Simulation summary

Experiment gives undoped LaGaO3 (orthorhombic perovskite, Pnma) a band gap of 4.4 eV.
Task: estimate the HSE06@PBE result for a neutral Ga-on-La antisite in LaGaO3 (space group Imma) (30-atom cell).
Answer: calculated widest gap near the Fermi level 4.101 eV and calculated gap between filled and empty levels 4.101 eV

In the lab, Al0.40Ga0.60As (alloy, F-43m) shows a band gap of 1.92 eV (film, 296 K, band-edge photoluminescence peak energy, composition by AES).
Task: estimate the DFT (LDA) result for Ga3Al2As5 (space group R3m, rhombohedral).
Answer: calculated widest gap near the Fermi level 0.719 eV and calculated gap between filled and empty levels 0.719 eV

Task: estimate the DFT-r2SCAN result for Te substituting for As (site 3 of 4) in Ga5As4Sb (space group Cm) (1 in 12).
Answer: calculated widest gap near the Fermi level 0.490 eV and calculated gap between filled and empty levels 0.000 eV

Task: estimate the DFT-PBEsol result for neutral interstitial O in CdZn2S2Se (space group P3m1, trigonal) (24-site supercell).
Answer: calculated widest gap near the Fermi level 0.749 eV and calculated gap between filled and empty levels 0.749 eV

Q: What does DFT-HSE06 give for a neutral O interstitial in Ge2Si (space group P3m1) (36-atom cell)?
A: The calculated widest gap near the Fermi level is 0.440 eV and the calculated gap between filled and empty levels is 0.440 eV.

Q: What does vdW-DF-C09 give for P substituting for O (next to 3 Mg and 3 Zn) in Mg3ZnO4 (space group P2_1/m, monoclinic) (sublattice concentration 1/16)?
A: The calculated widest gap near the Fermi level is 1.276 eV and the calculated gap between filled and empty levels is 0.000 eV.

When undoped InSe (R3m) is measured, the band gap is 1.35 eV (at an unstated temperature, from exciton peaks in transmission).
Q: What does HSE06@PBE give for S substituting for Se (site 1 of 2) in γ-InSe (space group R3m, rhombohedral) (sublattice concentration 1/14)?
A: The calculated widest gap near the Fermi level is 0.823 eV and the calculated gap between filled and empty levels is 0.823 eV.

Measurements on SiO2 (α-quartz, P3121) find a band gap of 8.9 eV.
Q: What does HSE06@PBE give for SiO2 (space group P1, triclinic)?
A: The calculated widest gap near the Fermi level is 7.394 eV and the calculated gap between filled and empty levels is 7.394 eV.

Q: What does DFT-r2SCAN give for Hf substituting for Y in Y2CaSe4 (space group I4_1/amd, tetragonal) (sublattice concentration 1/8) (remark: doubtful: the moment doesn't fit the electron count, so bands are partly filled on this k-mesh)?
A: The calculated widest gap near the Fermi level is 2.300 eV and the calculated gap between filled and empty levels is 0.000 eV.

Task: estimate the DFT-PBEsol result for P substituting for O (site 2 of 3) in TiSi3O8 (space group Immm) (1 in 24).
Answer: calculated widest gap near the Fermi level 0.613 eV and calculated gap between filled and empty levels 0.152 eV

Task: estimate the HSE06@PBE result for CdHg2Te3 (space group C2, monoclinic).
Answer: calculated widest gap near the Fermi level 1.266 eV and calculated gap between filled and empty levels 1.266 eV

Q: What does DFT-PBEsol give for C substituting for N (site 1 of 3) in Sc3In2N5 (space group C2/m, monoclinic) (doped with 10% carbon)?
A: The calculated widest gap near the Fermi level is 1.141 eV and the calculated gap between filled and empty levels is 0.000 eV.

Task: estimate the r2SCANh result for Ga6P5As (space group P3m1).
Answer: calculated widest gap near the Fermi level 2.135 eV and calculated gap between filled and empty levels 2.135 eV

Task: estimate the DFT-PBE result for SnGe3Si2N8 (space group Pm).
Answer: calculated widest gap near the Fermi level 2.236 eV and calculated gap between filled and empty levels 2.236 eV

Task: estimate the DFT-HSE06 result for a neutral Ca-on-Fe antisite defect in CaFeP2O7 (space group P-1, triclinic) (44-site supercell) (remark: doubtful).
Answer: calculated widest gap near the Fermi level 3.822 eV

Q: What does optB86b-vdW give for ScB3O6 (space group C2, monoclinic)?
A: The calculated widest gap near the Fermi level is 4.224 eV and the calculated gap between filled and empty levels is 4.224 eV.